Calculated properties

## K2PtAs2 (Cmcm)
DFT (PBEsol) results
volume: 27 Å³ per atom

## NbCoP (Pnma)
SevenNet-l3i5 (machine-learned potential) results
volume: 13 Å³ per atom

## Mg3Cd2HgTe6 (Cm)
DFT (PBEsol) results
volume: 34 Å³ per atom

## Pd2PtB2 (C2)
r2SCAN meta-GGA results
volume: 12 Å³ per atom

## RbNaMgCdBi2 (Pmm2)
PET-MAD-S 1.6 (machine-learned potential) results
volume: 34 Å³ per atom

## ZrW2O8 (P-3m1)
rev-vdW-DF2 results
volume: 16 Å³ per atom
measured: ZrW2O8 (P213): volume = 17.44 Å³/atom (diffraction)

## Hg2ZnCd3S2Se4 (P1)
HSE06 hybrid DFT results
volume: 27 Å³ per atom

## Pd4Ni2Si7Ge (Cm, no. 8)
r2SCAN meta-GGA results
volume: 15 Å³ per atom

## intermetallic VFe2Pd6 (Fmmm, no. 69)
r2SCAN meta-GGA results
remark: doubtful
volume: 14 Å³ per atom

## rubidium tin indium chloride (RbSnInCl6) (P312, no. 149)
HSE06 hybrid DFT results
volume: 35 Å³ per atom

## Y3RhPd2InSn2 (Amm2, no. 38)
SevenNet-0 (machine-learned potential) results
remark: doubtful: it relaxed to a cell whose proportions differ from the given one's by over 8%
volume: 22 Å³ per atom

## intermetallic VMoPd (P4/nmm, no. 129)
r2SCAN-L results
volume: 15 Å³ per atom

## Mn4Pt2CuAg (C222)
SevenNet-l3i5 (machine-learned potential) results
remark: not the ground state
volume: 14 Å³ per atom

## Ba2TaS2Se2 (I4/mmm, no. 139)
PET-OMat-S (machine-learned potential) results
volume: 28 Å³ per atom

## chromium arsenide (Cr2As) (P4/nmm, no. 129)
PET-OMat-S (machine-learned potential) results
volume: 13 Å³ per atom
measured: volume = 13.64 Å³/atom (diffraction)

## Ba3Au3In6Si2Ge (Fmm2, no. 42)
DFT (PBEsol) results
volume: 25 Å³ per atom

## intermetallic CoSn (Pm-3m, no. 221)
DFT (PBEsol) results
volume: 15 Å³ per atom

## intermetallic BaLiCdGa2 (C2, no. 5)
r2SCAN meta-GGA results
volume: 25 Å³ per atom

## potassium yttrium telluride (KYTe2) (R-3m, no. 166)
DFT (PBEsol) results
volume: 34 Å³ per atom

## intermetallic Ag5RhCo6Al4 (Fmm2, no. 42)
PET-OMat-S (machine-learned potential) results
volume: 14 Å³ per atom

## K2TeBr4I2 (C2/m)
r2SCAN meta-GGA results
volume: 38 Å³ per atom

## Ga4AlP4Sb (Cm, no. 8)
SevenNet-l3i5 (machine-learned potential) results
volume: 22 Å³ per atom

## Fe2Ni7 (P-31m)
EAM (force field) results
volume: 11 Å³ per atom

## In3Ga2As4Sb (Cm, no. 8)
SevenNet-l3i5+D3(BJ) (machine-learned potential) results
volume: 27 Å³ per atom

## Mg8SiSn3 (Pm-3m)
r2SCAN+D3(BJ)-ATM+SOC results
volume: 24 Å³ per atom

## lithium niobate-type magnesium titanium trioxide
r2SCAN meta-GGA results
volume: 10 Å³ per atom
measured: MgTiO3 (R-3): volume = 10.25 Å³/atom (diffraction)

## intermetallic WCo4Rh4 (Cm, no. 8)
r2SCAN meta-GGA results
volume: 13 Å³ per atom

## Cu2HgGeTe2S2 (Pmn21, no. 31)
DFT (PBEsol) results
volume: 24 Å³ per atom

## intermetallic Ba6SrCa5Mg4 (C2/m, no. 12)
r2SCAN meta-GGA results
volume: 46 Å³ per atom

## lithium lanthanum arsenide (Li3LaAs2) (P-3m1, no. 164)
DFT (PBEsol) results
volume: 19 Å³ per atom

## InAl2PAs2 (C2/m, no. 12)
MACE-MPA-0 (machine-learned potential) results
volume: 19 Å³ per atom

## rubidium potassium lithium arsenide (RbKLiAs) (P21/m, no. 11)
DFT (PBEsol) results
volume: 31 Å³ per atom